{"compound": "Si₂Te₂I", "space_group": "P1̄", "system": "2D sheet, N = 4 layers", "method": "r2SCAN+D3(BJ)", "theoretical band gap [eV]": 1.57}
{"compound": "NaO", "space_group": "Cmce", "system": "(110) surface, 6.4 Å film", "method": "TASK", "remark": "doubtful: the cell, or its vacuum, may be too small for this result", "theoretical band gap [eV]": 2.84}
{"compound": "B₄TeSe₃S₄", "space_group": "P1", "method": "HSE06+D3", "theoretical band gap [eV]": 2.52}
{"compound": "RhKSe₂(101̄0) surface", "space_group": "P3̄m1", "system": "film 13.2 angstroms in thickness", "method": "HSE06", "theoretical band gap [eV]": 1.44}
{"compound": "GaTaHfC", "space_group": "P3̄m1", "method": "HSE12s", "theoretical band gap [eV]": 0.00}
{"compound": "NbLaO₄", "space_group": "I4₁/a", "method": "HSE12s", "theoretical band gap [eV]": 6.15, "observed": "NbLaO4 (monoclinic fergusonite, C2/c): band gap = 4.35 eV (powder, UV-vis diffuse reflectance)"}
{"compound": "IrCs₂OCl₅(001) surface", "space_group": "Cmcm", "system": "film 17.3 angstroms in thickness", "method": "HSE06", "theoretical band gap [eV]": 2.62}
{"compound": "In₃Ag₂(100) surface", "space_group": "C2/m", "system": "film 9.0 angstroms in thickness", "method": "HISS", "theoretical band gap [eV]": 0.00}
{"compound": "MgCaP₂Te₃Se₃", "space_group": "P1", "method": "rev-vdW-DF2", "theoretical band gap [eV]": 1.35}
{"compound": "YAgSi", "space_group": "Pnma", "system": "(001) surface, 11.9 Å film", "method": "HSE06", "theoretical band gap [eV]": 0.00}
{"compound": "YLuNBi", "space_group": "P4/nmm", "method": "vdW-DF-cx", "theoretical band gap [eV]": 0.00}
{"compound": "TaRhO₄(001) surface", "space_group": "P2/c", "system": "film 7.7 angstroms in thickness", "method": "GW (G₀W₀@r2SCAN)", "theoretical band gap [eV]": 1.55}
{"compound": "Zn₃MgO₄(001) surface", "space_group": "C2/m", "system": "film 11.1 angstroms in thickness", "method": "HSEsol", "theoretical band gap [eV]": 3.21, "observed": "Mg0.25Zn0.75O (alloy, wurtzite, P63mc): band gap = 3.8 eV (film, 300 K, optical absorption)"}
{"compound": "Pd₂Pt₅Mg(100) surface", "space_group": "I4/mmm", "system": "film 9.7 angstroms in thickness", "method": "HSE12", "theoretical band gap [eV]": 0.00}
{"compound": "ScTe", "space_group": "P63/mmc", "system": "(11-20) surface, 10.2 Å film", "method": "HISS", "theoretical band gap [eV]": 0.00}
{"compound": "Ag3Cu2", "space_group": "P4/nmm", "system": "(101) surface, 8.4 Å film", "method": "HSE12", "theoretical band gap [eV]": 0.00}
{"compound": "Mn2FeGa", "space_group": "F-43m", "system": "(110) surface, 6.0 Å film", "method": "PBEsol", "remark": "doubtful", "theoretical band gap [eV]": 0.00}
{"compound": "CrMg₂SrN₄(010) surface", "space_group": "Pmn2₁", "system": "film 11.2 angstroms in thickness", "method": "PBEsol", "theoretical band gap [eV]": 1.30}
{"compound": "MoSc₂O₆(001) surface", "space_group": "P4₂/mnm", "system": "film 13.9 angstroms in thickness", "method": "HSE06", "theoretical band gap [eV]": 3.11}
{"compound": "Al₄Au₂PtAg", "space_group": "P2₁", "method": "HSE06", "theoretical band gap [eV]": 0.00}
{"compound": "Ga₂NiRh₃(112̄0) surface", "space_group": "P3̄m1", "system": "film 6.3 angstroms in thickness", "method": "PBEsol+DMFT", "theoretical band gap [eV]": 0.00}
{"compound": "GaInNAs", "space_group": "Pmc2₁", "method": "r2SCAN", "theoretical band gap [eV]": 0.00}
{"compound": "AlTi₂(101̄0) surface", "space_group": "P6̄2m", "system": "film 17.3 angstroms in thickness", "method": "SG4", "theoretical band gap [eV]": 0.00}
{"compound": "ZnCo₃(112̄0) surface", "space_group": "P6̄m2", "system": "film 5.0 angstroms in thickness", "method": "HSE12s", "theoretical band gap [eV]": 0.00}